DFT results

CrZrN2 [C2/m, no. 12], spin-parallel state
functional: SOGGA
net magnetic moment: 0.5 μB/atom

Pb3Cd2S5 [I4/mmm, no. 139], (100) plane strained biaxially by +0.75%
functional: GGA-PBEsol
mean electron effective mass: 0.24 m_e

Co3Ti2S2 [R-3m, no. 166], keeping the Co3Sn2S2 lattice
functional: r²SCAN
density of states within about 0.2 eV of the Fermi level: 0.389 states/eV per atom
spin polarisation near the Fermi level: 73.10 %
largest spin moment on one atom: 0.792 μB

RuIr4Si5 [Cmmm, no. 65]
functional: MVS
theoretical band gap: 0.0 eV

Pt3Cu5 [Cmmm, no. 65]
functional: HISS
theoretical band gap: 0.0 eV

Hf2WPt [P4/mmm, no. 123]
functional: BEEF-vdW
bulk modulus: 179 GPa

ordered Mg0.5Cd0.5Cl [C2/m, no. 12]
functional: RPA@r2SCAN
remark: doubtful: it includes the strain energy of another functional's geometry
energy relative to the R-3m structure: -21.38 meV/atom

trigonal potassium hexafluorogermanate, (0001) plane strained biaxially by -1.2%
functional: vdW-DF-cx
volume: 14 Å³/atom
experimental value: unstrained K2GeF6 (P-3m1): volume = 14.13 Å³/atom (diffraction)

NbSn2 [P6422, no. 181]
functional: r²SCAN
formation energy: -0.1 eV/atom

MnCoPt6Ni6 [Cm]
functional: GGA-PBEsol
net magnetic moment: 0.8 μB/atom

C16H8N2 [P-1], at 2 GPa
functional: SCC-DFTB+LJ (tight binding)
remark: doubtful
hole mass (harmonic mean over directions): 9.026 m_e

lanthanum fluoride selenide (LaSeF) [P63/mmc, no. 194], +2% equibiaxial strain in (0001), other strain components zero
functional: HSE06@PBE
theoretical smallest direct gap: 2.850 eV
experimental value: unstrained LaSeF (P63/mmc): band gap = 2.81 eV (powder, diffuse reflectance)